r2SCAN+D4 gives antimony telluride (space group R3̄m, No. 166) a formation energy of -0.13 eV/atom. As measured, it has a formation enthalpy of -56.5 kJ/mol, or -0.117 eV/atom (rhombohedral, 298 K).

PET-OMAD-S (machine-learned potential) gives Li₂TaSbO₆ (space group P4/m, No. 83) (6 GPa) a volume of 10.9 Å³/atom.

PET-OMAD-S+D3(BJ) (machine-learned potential) predicts that β-silicon nitride (+1% isotropic strain within the (112̄0) plane) has an energy relative to the unstrained cell of 2.860 meV/atom and a mean in-plane stress, positive in tension of 4.393 GPa.

GLLB-SC gives zinc fluoride (space group P6₂22, No. 180) a mean electron effective mass of 0.68 m_e.

PBE predicts that galena (lead sulfide) (space group Fm3̄m, No. 225) (+1.5% (001) biaxial strain, out-of-plane dimension fixed) (remark: without LO-TO splitting) has a highest zone-center phonon frequency of 45 cm-1. In the lab, unstrained PbS (Fm-3m) shows a highest zone-centre phonon of 65 cm⁻¹ (at 300 K).

PBEsol gives cubic double perovskite Ba₂BiTaO₆ a volume of 15.7 Å³/atom.

LDA predicts that Fe₂Pt₃ (space group R3̄m, No. 166) (-1.5% (0001) biaxial strain, out-of-plane dimension fixed) has a mean distance to the nearest neighbour of 2.482 Å, a shortest distance from Pt to its first shell of neighbours of 2.574 Å and a longest distance from Pt to its first shell of neighbours of 2.821 Å.

PBE predicts that cubic barium zirconate (+1% uniaxial strain parallel to [111]) has a lattice constant a of 4.243 Å, a density of 6.013 g/cm³, a mean distance to the nearest neighbour of 2.295 Å, a shortest distance from Ba to its first shell of neighbours of 2.988 Å, a longest distance from Ba to its first shell of neighbours of 3.013 Å and a mean transverse strain of -0.258 %. In the lab, unstrained BaZrO3 (Pm-3m) shows a = 4.193 Å (polycrystal, X-ray diffraction) and a density of 6.26 g/cm³ (pycnometry).